{"compound": "LaNi4Ag", "space_group": "F-43m", "system": "on the lattice of LaPt4Ag", "method": "r2SCAN", "⟨dNN⟩ [angstrom]": 2.782, "average Ni-site bond length (6 nearest neighbors) [angstrom]": 2.700}
{"compound": "triclinic C20H16Br4FeS8Se8", "space_group": "No. 2", "system": "-2.4% (010) biaxial strain, out-of-plane dimension fixed", "method": "r²SCAN+D3(BJ)", "⟨dNN⟩ [angstrom]": 1.458, "distance from iron to the closest atom in its first coordination shell [angstrom]": 2.338, "longest Fe–X distance (X = first-shell neighbor) [angstrom]": 2.382}
{"compound": "orthorhombic Ba2SO", "space_group": "No. 51", "method": "Hartree-Fock", "calculated band-gap energy [eV]": 8.3}
{"compound": "LiNbPt2", "space_group": "P4/mmm", "system": "+2% biaxial strain in the (001) plane, other dimensions held", "method": "r2SCAN", "⟨dNN⟩ [angstrom]": 2.672, "distance from lithium to the closest atom in its first coordination shell [angstrom]": 2.630, "longest Li–X distance (X = first-shell neighbor) [angstrom]": 2.935}
{"compound": "rhombohedral sulfur", "space_group": "No. 166", "system": "pressurized to 1.5 GPa", "method": "r²SCAN+D3(BJ)", "cell volume per atom [A^3/atom]": 20, "measured": "S (Fddd) at ambient pressure: volume = 26.15 Å³/atom (293 K, diffraction)"}
{"compound": "orthorhombic Ta2TiZrSi4Ge4", "space_group": "No. 25", "method": "MACE-MPA-0 (machine-learned potential)", "remark": "without LO-TO splitting", "highest Γ-point phonon frequency [cm-1]": 339}
{"compound": "trigonal Ga6Hf10N", "space_group": "No. 162", "method": "PBEsol", "lowest optical phonon frequency at Γ (imaginary shown as negative) [cm-1]": 35.07}
{"compound": "hexagonal In8Co", "space_group": "No. 189", "method": "r2SCAN", "density of states within about 0.2 eV of the Fermi energy [states/eV per atom]": 0.432}
{"compound": "rhombohedral ScNaS2", "space_group": "No. 166", "method": "PBEsol", "cell volume per atom [A^3/atom]": 20}
{"compound": "orthorhombic Cu3BaO4", "space_group": "No. 65", "method": "PBEsol", "formation energy [eV/atom]": -1.2}
{"compound": "orthorhombic RhSbS", "space_group": "No. 31", "system": "keeping the RhAsS lattice", "method": "HSE06", "calculated min. direct gap [eV]": 1.403}
{"compound": "tetragonal strontium molybdate", "space_group": "No. 88", "system": "pressurized to 16 GPa", "method": "TASK", "me* [m_e]": 3.37}
{"compound": "monoclinic SbS2", "space_group": "No. 12", "method": "PET-OMAD-S+D3(BJ) (machine-learned potential)", "cell volume per atom [A^3/atom]": 22}
{"compound": "triclinic C5H4N2O3S2", "space_group": "No. 2", "system": "pressurized to 4 GPa", "method": "HSE06+D3", "cell volume per atom [A^3/atom]": 10, "measured": "C5H4N2O3S2 (P-1) at ambient pressure: volume = 11.38 Å³/atom (293 K, diffraction)"}
{"compound": "triclinic C38H40Cl6N6O2S2", "space_group": "No. 2", "system": "pressurized to 2 GPa", "method": "rVV10", "remark": "without LO-TO splitting", "highest Γ-point phonon frequency [cm-1]": 3126}
{"compound": "orthorhombic WNbTa6C4N4", "space_group": "No. 42", "system": "uniaxial strain ε = +1% along [010]", "method": "HSE06", "calculated band-gap energy [eV]": 0.0}
{"compound": "trigonal Cd3Mn9CN2", "space_group": "No. 164", "method": "r2SCAN", "formation energy [eV/atom]": -0.3}
{"compound": "monoclinic Sn2ZnMgP4O16", "space_group": "No. 12", "method": "LDA", "calculated min. direct gap [eV]": 2.991}
{"compound": "orthorhombic tin telluride", "space_group": "No. 62", "system": "biaxially strained by +0.8% in the (100) plane", "method": "rev-vdW-DF2", "cell volume per atom [A^3/atom]": 33, "measured": "unstrained SnTe (Fm-3m): volume = 31.55 Å³/atom (diffraction)"}
{"compound": "Na2ZrSeO6", "space_group": "R-3", "system": "+1% biaxial strain in the (0001) plane", "method": "HSE06", "out-of-plane strain ε⊥ for the (0001) orientation [%]": -0.682}
{"compound": "monoclinic AgAuBa", "space_group": "No. 12", "system": "uniaxial strain ε = -1.5% along [100]", "method": "r2SCAN", "cell volume per atom [A^3/atom]": 29}
{"compound": "tetragonal Cr2Sc2Sr3As2O5", "space_group": "No. 139", "method": "PBEsol", "density of states within about 0.4 eV of the Fermi energy [states/eV per atom]": 0.274, "largest atomic spin magnetic moment [μ_B]": 2.474}
{"compound": "tetragonal Ir6CrMo", "space_group": "No. 123", "system": "uniaxial strain ε = -4.5% along [100]", "method": "PBEsol", "density of states within about 0.2 eV of the Fermi energy [states/eV per atom]": 0.667, "spin polarisation near the Fermi level [%]": 37.06, "largest atomic spin magnetic moment [μ_B]": 1.865, "total energy per atom referenced to zero strain [meV/atom]": 62.61, "uniaxial tensile stress (negative in compression) [GPa]": -33.78}
{"compound": "hexagonal Au2Sr", "space_group": "No. 191", "system": "keeping the BaAu2 lattice", "method": "HSE12s", "density of states within about 0.2 eV of the Fermi energy [states/eV per atom]": 0.306, "average Fermi velocity [10⁵ m/s]": 9.031}